{"formula": "TiMoNi4", "sg": "C2/m, No. 12", "case": "(110) slab, 5.0 Å thick", "xc": "PBEsol", "work function [eV]": 4.50}
{"formula": "In2AlP3", "sg": "Cc, No. 9", "case": "(010) slab, 3.5 Å thick", "xc": "PET-OMAD-S (machine-learned potential)", "surface energy [J/m2]": 0.59}
{"formula": "InGaP2", "sg": "Pmn2_1, No. 31", "case": "(110) slab, 3.6 Å thick", "xc": "PBEsol", "electron affinity [eV]": 4.39}
{"formula": "Ga3Al2As2Sb3", "sg": "Cm, No. 8", "xc": "PBEsol", "formation energy [eV/atom]": -0.20}
{"formula": "o-hafnium oxide", "sg": "Pca2_1, No. 29", "case": "(100) slab, 10.4 Å thick", "xc": "PBEsol", "electron affinity [eV]": 3.08, "experiment": "HfO2 (phase not stated): electron affinity 2.5 eV"}
{"formula": "In2AlGaO6", "sg": "R3", "xc": "MACE-MPA-0+D3(BJ) (machine-learned potential)", "volume [Å³/atom]": 11.4}
{"formula": "Al4In2Ga2Te3Se5", "sg": "Pm, No. 6", "xc": "MACE-MPA-0+D3(BJ) (machine-learned potential)", "shear modulus (Hill average) [GPa]": 14.66, "Young's modulus (Hill average) [GPa]": 37.19, "highest zone-centre vibration of the computed cell [cm⁻¹]": 348.5, "energy of mixing from In6Ga2Te3Se5 and Al6Ga2Te3Se5 in the Pm structure [meV/atom]": -3.694, "Poisson's ratio (Hill average)": 0.268}
{"formula": "Si2CGe", "sg": "R3m, No. 160", "case": "antimony replacing silicon (next to 4 C), substituted fraction x = 1/16", "xc": "TPSS", "density of states within about 0.4 eV of the Fermi level [states/eV per atom]": 0.171}
{"formula": "manganese disulfide (MnS2)", "sg": "Pnma, No. 62", "xc": "PBE", "remark": "not the ground state", "net magnetic moment [μB/atom]": 0.86}
{"formula": "SnSi2N4", "sg": "Pm, No. 6", "xc": "optB86b-vdW", "remark": "doubtful: it includes the strain energy of another functional's geometry", "formation energy [eV/atom]": -0.60}
{"formula": "In2PSb", "sg": "P3m1, No. 156", "case": "mercury replacing indium (next to 3 P and 1 Sb), substituted fraction x = 1/18", "xc": "PBE", "density of states within about 0.4 eV of the Fermi level [states/eV per atom]": 0.107}
{"formula": "TiSn3S6Se2", "sg": "Cm, No. 8", "case": "phosphorus replacing sulfur (site 4 of 4), substituted fraction x = 1/12", "xc": "PBEsol", "lattice constant a [Å]": 13.14, "lattice constant b [Å]": 7.460, "lattice constant c [Å]": 7.129, "mean distance from the doped site to its 3 nearest neighbours [Å]": 2.517, "change in volume per atom [%]": 2.382}
{"formula": "Ga2TeSe", "sg": "P-3m1, No. 164", "case": "free-standing 2D crystal, 1-layer-thick film", "xc": "vdW-DF-cx", "remark": "doubtful", "ionization energy [eV]": 5.49}
{"formula": "Hf2SSeTe2", "sg": "P3m1, No. 156", "xc": "PBE+D3(BJ)", "remark": "doubtful: the average over energy may be far from the value at the Fermi level itself, and can even change the other way", "density of states within about 0.4 eV of the Fermi level [states/eV per atom]": 0.419}
{"formula": "MgZnO2", "sg": "P3m1, No. 156", "case": "(11-20) slab, 9.9 Å thick", "xc": "r2SCAN", "theoretical smallest direct gap [eV]": 2.522, "experiment": "MgZnO2 (alloy, P63mc): band gap 4.5 eV (film)"}
{"formula": "TiNbRu2", "sg": "Fm-3m, No. 225", "case": "(110) slab, 8.7 Å thick", "xc": "r2SCAN", "surface energy [J/m2]": 2.25}